[SevenNet-0 (machine-learned potential)] orthorhombic GeZr2O6 (space group C222) (remark: without LO-TO splitting): highest zone-center phonon = 943 cm⁻¹
[PET-OMat-S (machine-learned potential)] 4H-SiC (space group P63mc) (remark: without LO-TO splitting): highest zone-center phonon = 902 cm⁻¹; vs experiment: SiC (3-layer polytype, F-43m): highest zone-centre phonon = 795 cm⁻¹ (Raman)